Calculated properties

Formula; Symmetry; Case; Method; Remark; Result; experiment
monoclinic RuSeTe; P21/c, No. 14; -; HSE06; -; "lattice constant a 6.380 Å; lattice constant b 6.178 Å; lattice constant c 6.390 Å; density 8.394 g/cm³; mean distance to the nearest neighbour 2.526 Å; β of the conventional cell 104.9 °"; -
monoclinic AlH6IO4; C2/c, No. 15; Al-site Ge (Ge_Al), substitution level 1/4; HSE06; -; substitution energy 6.3 eV; -
MoP; I41md; -; HSE06; -; calculated band gap 0.0 eV; MoP (P-6m2): band gap = 0 eV (a metal, no gap)
FeCoGe4; Cmmm; -; PBEsol; -; "density of states within about 0.4 eV of the Fermi level 0.497 states/eV per atom; spin polarisation near the Fermi level 8.46 %; largest spin moment on one atom 0.242 μB"; -
EuCu2Si2; I4/mmm; (100) surface, 4.0 Å film; PBEsol; -; work function 3.8 eV; -
orthorhombic NTiZr2; Immm, No. 71; neutral H at an interstitial site (H_i), periodic cell with 36 atoms; r2SCAN; -; largest shift of a host atom 0.077 Å; -
6H-BaFeO3; -; Fe-site Br (Br_Fe) (site 2 of 2), substitution level 1/6; PBEsol; doubtful; substitution energy 5.6 eV; -
tetragonal Al2ScSi; P4/mmm, No. 123; Al-site Ge (Ge_Al), substitution level 1/16; PBEsol; -; substitution energy 0.1 eV; -
tetragonal BLa2Pd4Rh2; P4/mmm, No. 123; neutral vacancy on the Pd sublattice (V_Pd) (13-fold site), periodic cell with 36 atoms; EV93; -; density of states within about 0.4 eV of the Fermi level 0.212 states/eV per atom; -
Sc6Ir5Pt; Cmmm; (010) surface, 6.6 Å film; r2SCAN; -; work function 4.2 eV; -
monoclinic Pb5Se7Sn2; C2/m, No. 12; Se-site N (N_Se) (site 4 of 4), substitution level 1/14; HSE06; -; calculated gap between filled and empty levels 0.000 eV; -
Pb4CdS5; Immm; (010) surface, 11.7 Å film; r2SCAN; -; electron affinity 3.0 eV; -
monoclinic Mg2Pd3Zn4; C2/m, No. 12; (001)-oriented surface, 15.0 Å thick layer; PBEsol; -; work function 4.6 eV; -
epsilon-InSe; P-6m2; sheet, 1 layer; GLLB-SC; -; hole mass (harmonic mean over directions) 4.305 m_e; -
orthorhombic Rb3S2Se2Ta; Fmm2, No. 42; -; MACE-MPA-0 (machine-learned potential); -; volume 36 Å³/atom; -
V2PdAgS4; P-3m1; -; PET-OMat-S (machine-learned potential); -; lowest optical phonon at the zone centre (negative if imaginary) 37.78 cm⁻¹; -
monoclinic Ge2S2Te; Cc, No. 9; Ge-site Sn (Sn_Ge) (4-fold site), substitution level 1/12; HSE06; doubtful: it includes the strain energy of another functional's geometry; substitution energy -0.1 eV; -
LaScPt2Ge2; P-3m1; -; r2SCAN; -; density of states within about 0.2 eV of the Fermi level 0.329 states/eV per atom; -
brannerite-type O6V2Zn; -; -; r2SCAN; -; calculated band gap 2.5 eV; band gap = 2.09 eV (powder, diffuse reflectance)
Cs3RbBr4F4; Amm2; -; PBEsol; -; mean electron mass 1.23 m_e; -
monoclinic ordered W0.25Mo0.75Se1.25Te0.75; Pm, No. 6; neutral interstitial Se (Se_i), periodic cell with 24 atoms; GW (G0W0@PBEsol); doubtful: the cell, or its vacuum, may be too small for this result; "calculated widest gap near the Fermi level 0.591 eV; calculated gap between filled and empty levels 0.591 eV"; -
tetragonal MnPrSi; P4/nmm, No. 129; -; HISS; -; calculated band gap 0.0 eV; -
Pt2CuAl; P4/mmm; Sn substituting for Cu, 1 in 8; optB88-vdW; -; density of states within about 0.4 eV of the Fermi level 0.233 states/eV per atom; -
triclinic ordered SiSe0.75S0.25; P1, No. 1; -; r2SCAN+rVV10; -; "density 3.317 g/cm³; mean distance to the nearest neighbour 2.246 Å; lattice constant a 5.252 Å; lattice constant b 5.253 Å; lattice constant c 7.194 Å; mean distance from Se to its 2 nearest neighbours 2.297 Å"; -
monoclinic P2W; C2/m, No. 12; P-site S (S_P) (8-fold site), substitution level 1/24; PET-MAD-S 1.6 (machine-learned potential); -; substitution energy 0.4 eV; -
tetragonal RuZr4; I4/m, No. 87; neutral vacancy on the Zr sublattice (V_Zr), periodic cell with 25 atoms; PBEsol+DMFT; -; "largest lasting moment of a d shell in the paramagnet 0.090 μB; largest instantaneous moment of a d shell 1.490 μB"; -
orthorhombic Co2Rb2RhS4; Fmmm, No. 69; (110)-oriented surface, 4.9 Å thick layer; PBEsol; -; largest spin moment on one atom 1.764 μB; -
CoFeMn2; -; (11-20) film, thickness ~7 Å, Ni replacing the outermost Mn atoms; HSE06; -; "density of states within about 0.2 eV of the Fermi level 0.332 states/eV per atom; spin polarisation near the Fermi level -17.70 %; largest spin moment on one atom 4.048 μB"; -
orthorhombic MoN3Y; Ama2, No. 40; (100)-oriented surface, 5.6 Å thick layer; r2SCAN; -; electron affinity 2.9 eV; -
monoclinic Ag2Cu3Pd4; C2/m, No. 12; -; r2SCAN; -; density of states within about 0.4 eV of the Fermi level 0.478 states/eV per atom; -
cubic Cs2F6Ti; Fm-3m, No. 225; (110)-oriented surface, 12.7 Å thick layer; HISS+SOC; doubtful: it includes the strain energy of another functional's geometry; surface energy 0.1 J/m2; -
tetragonal IrMgZn2; I-4m2, No. 119; (100)-oriented surface, 7.5 Å thick layer; TM; doubtful; density of states within about 0.2 eV of the Fermi level 0.560 states/eV per atom; -